DFT results

- Pb4TeF6 (R-3m): hybrid DFT (HSE06) computed min. direct gap 3.16 eV
- WTe2 (Pnma): Boltzmann transport at a constant relaxation time (r2SCAN's bands fitted to HSE06's, with spin-orbit coupling) Seebeck coefficient at 600 K and an electron concentration of 10²⁰ cm⁻³ in the constant relaxation time approximation -110 μV K⁻¹, transport effective mass of holes for p = 10²⁰ cm⁻³ at 600 K 0.69 m_0, S (p-type, 10²⁰ cm⁻³, 600 K, constant τ) 60 μV K⁻¹, n-type PF_best/PF_worst at 600 K and the optimal doping for the best axis 90.8, thermoelectric power factor (PF) anisotropy ratio, best/worst axis, with hole doping optimised for the best axis (T = 600 K) 30.4, n-type Fermi surface complexity factor N_v*K* at 10²⁰ cm⁻³ and 600 K 2.8
- NaBiTe2 (Fd-3m): r2SCAN+rVV10 shear modulus G 20 GPa, E 50 GPa
- ordered Na0.25Li2.75P (R-3m): r2SCAN+rVV10 shear modulus G 38 GPa, E 89 GPa
- Bi3S4 (R-3m): r2SCAN+D4 average volume per atom 26.4 Å³/atom
- ScInSe2 (R-3m): hybrid DFT (HSE06) computed min. direct gap 1.45 eV
- Ni2GaAs (Pmc21): DFT (r2SCAN) ΔH_f -0.33 eV per atom
- SiO2 (Fddd): DFT (r2SCAN) ΔH_f -3.01 eV per atom [measured: SiO2 (amorphous, vitreous): formation enthalpy = -903.49 kJ/mol (298 K)]
- Y3Ta2NbO12 (C2/c): hybrid DFT (HSE06) computed band gap 5.32 eV
- La2MnO4 (P42/ncm): r2SCAN+U shear modulus G 44 GPa, E 119 GPa
- Cu6BeAl (Fm-3m), (331) surface: DFT (r2SCAN) surface energy per unit area 1.76 J m-2
- ordered Ga0.75Al1.25O3 (Cm), temperature: 300, mass of: Ga, mass: 27.0: Boltzmann equation in PET-MAD, on a structure that the potential relaxed and DFT didn't, with Ga's mass set to 27 direction-averaged lattice thermal conductivity κ_lat at room temperature from the phonon BTE with a machine learning potential and one element's atomic mass altered 23.62 W m-1 K-1, largest principal value of the MLIP-BTE lattice thermal conductivity tensor at room temperature after mass substitution on one element 32.88 W m-1 K-1, lowest directional κ_L at room temperature from the phonon Boltzmann transport equation using a machine-learning interatomic potential, with one element's mass modified 14.14 W m-1 K-1, lattice thermal conductivity anisotropy ratio κ_max/κ_min at room temperature (BTE, machine-learned potential, one element's mass changed) 2.32, average isotopically pure lattice thermal conductivity at room temperature (BTE, machine-learning potential, atomic mass of one element changed) 23.71 W m-1 K-1, MLIP-BTE average phonon linewidth normalized by frequency at room temperature with mass substitution on one element 0.87 %
- GdScWO6 (Pna21): hybrid DFT (HSE06) computed band gap 4.92 eV
- TlNbSe3 (P212121): hybrid DFT (HSE06) computed band gap 0.63 eV
- Ta4IrSi3 (I4/mcm): DFT (PBEsol) magnetic moment per atom 0.00 μB per atom
- Ca2AgNi2(AsO4)3 (P21/c): r2SCAN+U largest local moment 1.73 Bohr magnetons, net magnetization 0.00 T, lowest energy among non-FM spin configurations, referenced to FM -4 meV per magnetic atom
- ZrTa2O7 (I-4m2): DFT (r2SCAN) magnetic moment per atom 0.00 μB per atom
- DyCuSi (P63/mmc): DFT (r2SCAN) (remark: 4f moments left out) magnetic moment per atom 0.00 μB per atom
- TaNb2Al (P42/mmc): DFT (r2SCAN) ΔH_f -0.21 eV per atom
- Suzuki-type Li6MgCl8: hybrid DFT (HSE06) frequency of the highest optical mode at Γ calculated with the HSE06 hybrid functional, neglecting LO–TO splitting 393 cm-1, IR intensity of the strongest mode (HSE06) 3775 km/mol per formula unit, volume-normalized sum of all IR mode intensities calculated with HSE06 18.08 km/mol per Å³, HSE06 intensity of the strongest IR band as a share of the total IR intensity 77 %, ν (strongest IR line, HSE06) 166 cm-1
- SrTcO3 (Imma): DFT (r2SCAN) largest local moment 1.49 Bohr magnetons, net magnetization 0.00 T, lowest energy among non-FM spin configurations, referenced to FM -360 meV per magnetic atom [measured: SrTcO3 (perovskite, Pnma): ordered moment = 1.9 μB (powder, for Tc, earlier experiment)]
- MgBeS2 (P41212): DD-r2SCANH difference between the lowest direct and fundamental band gaps (E_dir − E_g) in DD-r2SCANH 0.09 eV
- LiDy4MgHfTaO12 (P-1): r2SCAN+rVV10 ΔH_f -3.62 eV per atom
- Al2Si4O10(O2) (P-1): hybrid DFT (HSE06) computed band gap 5.71 eV